Computed values

According to HSE06, Ru2NiPdSi2 in P4/mmm has a calculated energy band gap of 0.00 eV.
At the GLLB-SC level, RbIBr2 in R-3m (+2.4% axial strain along [0001] at fixed cross-section) (remark: doubtful) shows a mh* (harmonic average over directions) of 2.693 m₀.
According to r2SCAN, RbHgBr3 in Pm-3m (cell parameters taken from CsHgBr3) has a mean density of states in a window of roughly ±0.2 eV centred on EF of 0.154 states/eV per atom.
At the N12 level, CuCrTe2 in Cm (remark: not the ground state) shows a mean density of states in a window of roughly ±0.4 eV centred on EF of 0.367 states/eV per atom and a maximum local spin moment of 2.855 μ_B.
At the vdW-DF3-opt1 level, Y9Al3SO2 in P-3m1 shows a mean atomic volume of 22.3 Å³ per atom.
At the SevenNet-0 (machine-learned potential) level, Co2Ag2Ir3 in Cm ((001) in-plane biaxial strain of +1.6%) (remark: doubtful: it relaxed to a cell whose proportions differ from the given one's by over 8%) shows a mean atomic volume of 14.7 Å³ per atom.
At the r2SCAN level, K2ZrTiO6 in Cm shows a mean atomic volume of 13.4 Å³ per atom.
At the PBEsol level, AuCd-type MoPt (+1% axial strain in the [100] direction) shows a calculated energy band gap of 0.00 eV.
At the HSE06 level, CsK2TlCl4 in P2/m ((010) in-plane biaxial strain of +1.5%) shows a calculated energy band gap of 4.94 eV.
At the TASK level, C26H12F6P2S4 in P-1 shows a calculated energy band gap of 1.48 eV.
At the r2SCAN level, HfAlS2 in R-3m shows a formation energy from the elements of -1.10 eV/atom.
At the PBEsol level, Sc3Al in Pm-3m (on the lattice of Sc3Sn) shows an elastic stiffness coefficient c44 of 48.59 GPa, a Poisson's ratio νH in the Hill approximation of 0.214, a longitudinal wave speed cL in a polycrystal of 6.022 km/s, a S-wave velocity of the polycrystalline material of 3.633 km/s and a Debye temperature from elastic constants of 427.3 K.
According to SevenNet-l3i5 (machine-learned potential), ZrNbC in P-3m1 (at p = 5 GPa) has a mean atomic volume of 15.6 Å³ per atom.
At the SOGGA11 level, Fe5IrSi2 in P-4m2 shows a mean density of states in a window of roughly ±0.2 eV centred on EF of 0.637 states/eV per atom, a spin polarization P close to the Fermi level of -4.64 % and a maximum local spin moment of 2.630 μ_B.
At the HSE12s level, V5Se2S2 in C2/m shows a mean atomic volume of 14.4 Å³ per atom.
According to PET-OMAD-S (machine-learned potential), CaAl2P2 in R-3m (remark: without LO-TO splitting) has a highest phonon wavenumber at q = 0 (without LO–TO splitting) of 421 cm⁻¹.
At the SCAN level, PbGe2Se2Te in P3m1 shows a formation energy from the elements of -0.24 eV/atom.
At the HSE06 level, BiTlF6 in Fm-3m (-2.4% axial strain in the [001] direction) shows a mean atomic volume of 21.1 Å³ per atom.
According to PBEsol, Sn2ZnSSe2 in Cmc2_1 has a formation energy from the elements of -0.47 eV/atom.
According to PBEsol, Be2SeS in P-4m2 has a me* of 0.33 m₀.
At the PBEsol level, Hg4Zn2S3Te3 in P3m1 shows a formation energy from the elements of -0.26 eV/atom.
At the SCAN level, Mn2Co3Ge in P-3m1 shows a mean atomic volume of 11.4 Å³ per atom.
At the r2SCAN level, Sr2Ta3O8 in C2/m shows a mean atomic volume of 14.5 Å³ per atom.
At the r2SCAN level, TiN in P6_3/mmc shows a mean atomic volume of 9.9 Å³ per atom. In experiments on TiN (Fm-3m), the volume is 9.49 Å³/atom (diffraction).
According to PBEsol+DMFT, NbCo2Pt in P4/mmm has a largest local d moment surviving at long times in the paramagnet of 0.290 μ_B, a largest instantaneous d-shell moment m_inst of 1.725 μ_B and a quasiparticle mass renormalization of 1.551.
According to PBEsol, In2ScPd3 in P4/mmm has a mean density of states in a window of roughly ±0.2 eV centred on EF of 0.454 states/eV per atom, an arithmetic mean of the Voigt and Reuss shear moduli of 41.91 GPa, a VRH Young's modulus of 113.7 GPa, an elastic stiffness coefficient c11 of 162.2 GPa, an elastic stiffness coefficient c12 of 121.1 GPa and an elastic stiffness coefficient c13 of 113.6 GPa.
At the rev-vdW-DF2 level, GeH3Cl in Cmc2_1 (at p = 4 GPa) shows a calculated energy band gap of 4.26 eV.
According to optB88-vdW, 2H-TaS2 in P63/mmc (+2.4% uniaxial strain along [1-100]) has a mean atomic volume of 19.8 Å³ per atom. In experiments on unstrained TaS2 (P63/mmc), the volume is 19.18 Å³/atom (diffraction).
At the HSE06 level, Hf6InGaN in P3m1 shows a mean density of states in a window of roughly ±0.2 eV centred on EF of 0.627 states/eV per atom.
At the PBEsol level, La3Fe2Ge2 in Immm (remark: without LO-TO splitting) shows a highest phonon wavenumber at q = 0 (without LO–TO splitting) of 345 cm⁻¹.
At the PET-OMAD-S (machine-learned potential) level, SrAgAl3Ga3 in P4mm shows a mean atomic volume of 20.0 Å³ per atom.
At the MACE-MPA-0 (machine-learned potential) level, ordered Ga0.2Al0.8P in I-4m2 shows a mean atomic volume of 20.7 Å³ per atom.